Calculated properties

| crystal | symmetry | system | observed | theory | volume [Å³ per atom] |
|---|---|---|---|---|---|
| Hf2GaRbO6 | P4/mmm | at 7.5 GPa | - | r2SCAN meta-GGA | 14 |
| PbLaCsF6 | P31c | P3-ordered, unlike-pair fraction 100% | - | r2SCAN meta-GGA | 17 |
| LaVO3 | Imma | - | LaVO3 (Pnma): volume = 12.08 Å³/atom (diffraction) | HSE06 hybrid DFT | 12 |
| Y5O7 | C2/m | uniaxially strained by +4.5% along [010] | - | HISS | 14 |
| C18H14O2S2 | P-1 | at 2 GPa | C18H14O2S2 (P-1) at ambient pressure: volume = 10.94 Å³/atom (293 K, diffraction) | rVV10 | 9 |
| Cr2Ta5 | R-3m | -0.75% (0001) biaxial strain | - | r2SCAN meta-GGA | 16 |
| L21 SnCuNi2 | - | uniaxially strained by -0.75% along [001] | unstrained SnCuNi2 (Fm-3m): volume = 13.05 Å³/atom (diffraction) | DFT (PBEsol) | 13 |
| C16H4Br4N4 | P-1 | - | - | r2SCAN+D3(BJ) | 13 |
| Ni2CaSb2O4Se2 | I4/mmm | uniaxially strained by -2.4% along [110] | - | rev-vdW-DF2 | 16 |
| CdClI | P-1 | Cm-ordered, unlike-pair fraction 58% | - | PBEsol+D3 | 29 |
| InPdPtPr | P6_3mc | - | - | MACE-MPA-0 (machine-learned potential) | 22 |
| Ca2K3F7 | I4/mmm | - | - | r2SCAN meta-GGA | 18 |
| barium digermanide | P6/mmm | - | BaGe2 (I41/amd): volume = 27.93 Å³/atom (diffraction) | MACE-MPA-0 (machine-learned potential) | 29 |
| Ag3BiO4 | Aem2 | - | - | DFT (PBEsol) | 14 |
| ordered Sn0.625Si0.375 | P-4m2 | - | - | GFN1-xTB (tight binding) | 29 |
| Ga6N3P2As | Pmm2 | - | - | MS-PBEl | 16 |